Calculated properties

Formula & Symmetry & Case & Functional & Remark & Result & measured \\
\hline
Cs6OBr4 & R-3c & -0.75% biaxial strain in the (10-10) plane & PBE0 & - & calculated smallest direct gap 3.830 eV & - \\
BiFe₅O₈ & R-3m, #166 & - & PBE+U & - & largest spin moment on one atom 4.150 μB & - \\
tetragonal PTO & - & - & DFT-PBE & without LO-TO splitting & highest zone-center phonon 749 cm-1 & highest zone-centre phonon 626.8 cm⁻¹ (tetragonal perovskite, ceramic, 300 K, unpolarised Raman) \\
C15 ZrFe2 & Fd-3m & -2.25% uniaxial strain along [110] & r²SCAN+rVV10 & - & density of states within about 0.2 eV of the Fermi level 0.535 states/eV per atom; spin polarisation near the Fermi level -0.64 %; largest spin moment on one atom 2.249 μB & unstrained ZrFe2 (MgCu2 type, Fd-3m): ordered moment 1.56 μB (for Fe) \\
AlGa₂P₂As & I-4m2, #119 & - & MACE-MPA-0 (machine-learned potential) & - & volume 21.7 Å³/atom & - \\
Ni₂Th & P6/mmm, #191 & on the lattice of ThCu2 & DFT-PBEsol & - & mean distance to the nearest neighbour 2.684 Å; mean distance from the Ni site to its 3 nearest neighbours 2.510 Å & - \\
GeSi₃C₄ & Amm2, #38 & - & revPBE+D3(BJ) & doubtful: it includes the strain energy of another functional's geometry & formation energy -0.13 eV/atom & - \\
SnCdMgGeO₆ & R3, #146 & - & PBE0@PBE & - & calculated band gap 3.96 eV & - \\